DFT results

Compound & Symmetry & Case & Functional & Remark & Formation enthalpy [eV per atom] & experimental value \\
\hline
Sc4BiTe3 & I4/mmm & - & SCAN & doubtful: it includes the strain energy of another functional's geometry & -1.12 & - \\
AuPdTi$_2$Zr$_2$ & I$\bar{4}$m2, No. 119 & - & DFT-r2SCAN & - & -0.41 & - \\
AlCOY & R$\bar{3}$m, No. 166 & - & MACE-MPA-0 (machine-learned potential) & - & -1.70 & - \\
Ca$_6$SeTe$_5$ & C2/m, No. 12 & - & DFT-r2SCAN & - & -1.98 & - \\
BiBr$_6$Rh & C2, No. 5 & - & DFT (LDA) & doubtful: it includes the strain energy of another functional's geometry & -0.85 & - \\
ordered Sn$_{0.8}$Ge$_{0.2}$S$_{0.8}$Se$_{1.2}$ & Cm, No. 8 & sheet, 1L nanosheet & r2SCAN+D3(BJ) & - & -0.36 & - \\
tetragonal SiU$_3$ & - & - & PBEsol+SOC & doubtful: it includes the strain energy of another functional's geometry & -0.25 & formation enthalpy -0.27 eV/atom (fluorine bomb calorimetry) \\
Co$_{20}$FeMnNi$_2$ & Amm2, No. 38 & - & PET-OMat-S (machine-learned potential) & - & 0.01 & - \\
Al$_3$B$_5$N$_5$P$_3$ & Cm, No. 8 & - & HSE06+D3(BJ) & doubtful: it includes the strain energy of another functional's geometry & -0.63 & - \\
CuNbTe$_2$ & P2$_1$/m, No. 11 & - & DFT-PBEsol & - & -0.34 & - \\
Al$_4$Ir$_5$Mo & P4/mmm, No. 123 & - & DFT-r2SCAN & - & -0.88 & - \\
ordered W$_{0.25}$Mo$_{0.75}$C & Pmn2$_1$, No. 31 & - & DFT-r2SCAN & - & -0.22 & - \\
Co$_3$Cu & Pmmn, No. 59 & - & SevenNet-0 (machine-learned potential) & - & 0.09 & - \\
CsInP$_2$Zn & C2/m, No. 12 & - & DFT-PBEsol & - & -0.34 & - \\
Ti6Ta2Mo & P-3 & - & DFT-HSE06 & doubtful: it includes the strain energy of another functional's geometry & 0.02 & - \\
As$_2$NbTi$_2$Zr & Cmcm, No. 63 & - & DFT-PBEsol & - & -0.88 & - \\